Al2Te3 (P61) by DFT-PBEsol => calculated band gap 1.1 eV; vs measured: Al2Te3 (phase not stated): band gap 2.5 eV
AuBe5-type ZrNi5 (F-43m), +2.4% biaxial strain in the (111) plane by EAM (force field) => energy relative to the unstrained cell 10.96 meV/atom, mean in-plane stress, positive in tension 5.846 GPa
MgPt (P2₁3, #198), -1.5% biaxial strain parallel to (001), zero out-of-plane strain by WC => density of states within about 0.2 eV of the Fermi level 0.399 states/eV per atom
Bi₂MgO₆Ti (R-3, #148) by DFT (LDA) => calculated smallest direct gap 2.502 eV
ReTe₄V, isolated sheet by DFT-PBEsol => calculated smallest direct gap 0.793 eV
cubic EuO₃Ti, +2% uniaxial strain parallel to [110] by CHGNet 0.3.0 (machine-learned potential) => energy relative to the unstrained cell 2.722 meV/atom, uniaxial stress, positive in tension 3.578 GPa
YPtSb (F-43m), -1% biaxial strain in the (001) plane by hybrid DFT (HSE06) => calculated smallest direct gap 1.081 eV; vs measured: unstrained YPtSb (F-43m): band gap 0.16 eV (high-temperature resistivity)
CdNSbSi (P3m1, #156), P = 1.5 GPa by PBE+D3(BJ) => volume 20 Å³/atom
Co2CuPtAl4 (P1), +0.8% uniaxial strain along [001] by DFT-PBEsol => volume 13 Å³/atom
AlZrGeN (P-6m2), at 1.5 GPa by DFT (LDA) => volume 17 Å³/atom
YCrO3 (Pnma), -1% biaxial strain in the (100) plane by DFT-PBE (remark: not the ground state) => volume 11 Å³/atom
GaInPSb (P3m1, #156), constrained to the InGaAsSb lattice by DFT (r2SCAN) => density of states within about 0.2 eV of the Fermi level 0.124 states/eV per atom
beta-tin Si by DFT-PBEsol => lowest optical phonon at the zone centre (negative if imaginary) 128.4 cm⁻¹
AlAsMg₁₀ (Amm2, #38) by DFT-PBE (remark: doubtful: it includes the strain energy of another functional's geometry) => energy of formation 0.0 eV/atom
MgPbS₂ (P3m1, #156) by DFT (r2SCAN) (remark: doubtful) => hole mass (harmonic mean over directions) 0.661 m_e
HfSSe (P3m1, #156), (0001) plane strained biaxially by +0.5% by MACE-MPA-0+D3(BJ) (machine-learned potential) (remark: without LO-TO splitting) => top optical phonon 304 cm-1
wurtzite AlP (P63mc), +1% uniaxial strain along [11-20] by DFT-PBE => energy relative to the unstrained cell 0.775 meV/atom, uniaxial stress, positive in tension 1.219 GPa
fluorite-type GeO₂ by WC => calculated band gap 0.0 eV; vs measured: GeO2 (amorphous): optical gap 5.63 eV
In2Ga4Sb3As3 (P3m1) by PET-OMat-S (machine-learned potential) => shear modulus (Hill average) 26.73 GPa, Young's modulus (Hill average) 67.33 GPa, elastic constant C11 84.04 GPa, elastic constant C12 31.26 GPa, elastic constant C13 22.66 GPa, elastic constant C33 98.53 GPa
Hf4PtSi3 (Pm), +1.5% biaxial strain in the (001) plane by DFT-PBE => density of states within about 0.2 eV of the Fermi level 0.591 states/eV per atom, energy relative to the unstrained cell 5.927 meV/atom, mean in-plane stress, positive in tension 3.473 GPa
beta-Mg₂O₇P₂ (C2/m, #12), +1.6% biaxial strain parallel to (001), zero out-of-plane strain by DFT-PBEsol (remark: doubtful) => energy relative to the unstrained cell 3.811 meV/atom
β-Si₂Sr (I4₁/amd, #141), +2.4% uniaxial strain parallel to [001] by DFT-PBEsol => density of states within about 0.2 eV of the Fermi level 0.288 states/eV per atom, energy relative to the unstrained cell 5.063 meV/atom, uniaxial stress, positive in tension 3.126 GPa
Ge2SeTe (P4/mmm), at 1.5 GPa by DFT-PBEsol => lowest optical phonon at the zone centre (negative if imaginary) -92.41 cm⁻¹
Ga₃InSSe₃ (P3m1, #156), +3% uniaxial strain parallel to [1-100] by PBE+D3(BJ) => volume 25 Å³/atom